{"formula": "Ca3Al3Ge2NbO14", "sg": "P321, No. 150", "xc": "r²SCAN", "calculated energy band gap [eV]": 4.34}
{"formula": "ordered Cd0.8Zn0.2O", "sg": "R3m, No. 160", "case": "at a pressure of 8 GPa", "lab value": "Cd0.8Zn0.2O (alloy, Fm-3m): optical gap 2.52 eV (film, Optical gap)", "xc": "HSE06", "calculated energy band gap [eV]": 1.01}
{"formula": "CdGa2HfO6", "sg": "P-6m2, No. 187", "xc": "r²SCAN", "formation energy [eV atom⁻¹]": -1.90}
{"formula": "ordered RuSi0.5Ge0.5", "sg": "P3m1, No. 156", "xc": "optPBE-vdW", "atomic volume [Å³ per atom]": 13.5}
{"formula": "AsGaCl6", "sg": "R-3, No. 148", "xc": "r²SCAN", "remark": "doubtful", "directionally averaged hole effective mass (harmonic mean) [mₑ]": 1.472}
{"formula": "ZnO", "sg": "I4/m, No. 87", "lab value": "ZnO (P63mc): band gap 3.2 eV (300 K)", "xc": "DD-RSH-CAM", "calculated direct band gap [eV]": 4.257}
{"formula": "B6As5Sb", "sg": "Cm", "xc": "CAM-B3LYP", "calculated energy band gap [eV]": 4.47}
{"formula": "KrF2", "sg": "P42/mnm, No. 136", "case": "at a pressure of 4 GPa", "xc": "HSEsol+SOC", "remark": "doubtful: it includes the strain energy of another functional's geometry", "ΔH relative to I4/mmm [meV/atom]": 34.73}
{"formula": "ZrNbGaC", "sg": "P-6m2", "xc": "HSEsol", "atomic volume [Å³ per atom]": 15.1}
{"formula": "LiAgAl2Sn2Se8", "sg": "Imm2, No. 44", "case": "under uniaxial strain of +1% in the [001] direction", "xc": "GW (G0W0@PBEsol)", "calculated energy band gap [eV]": 0.60}
{"formula": "Fe4Pt3Ni2", "sg": "C2/m", "xc": "r²SCAN", "net magnetization [Bohr magnetons per atom]": 1.61}
{"formula": "CdAl2O4", "sg": "P-42m, No. 111", "xc": "HSE06", "density [g/cm3]": 4.149, "average distance from each atom to its closest neighbor [Å]": 1.835, "a-axis length [Å]": 4.227, "cell parameter along the c axis [Å]": 5.161, "avg. NN distance at the Al site (4 neighbors) [Å]": 1.774}